Calculated properties

crystal & space group & functional & remark & result & measured \\
\hline
C$_6$H$_{11}$F$_6$N$_2$P & P2$_1$/c, #14 & rVV10 & doubtful: two programs disagree under rVV10 & mean atomic volume 9 Å³ per atom & volume = 9.88 Å³/atom (173 K, diffraction) \\
Sr2NaAuO4 & P4/mmm & MS-PBEl & - & E$_f$ -1.8 eV/atom & - \\
ZnS (zinc sulfide) & P6$_3$mc, #186 & DFT (PBEsol) & - & CBM effective mass 0.17 m_e & ZnS (phase not stated): electron mass = 0.28 m_e (300 K) \\
C$_3$P$_2$Ti$_5$ & R$\bar{3}$m, #166 & SOGGA & - & E$_f$ -1.1 eV/atom & - \\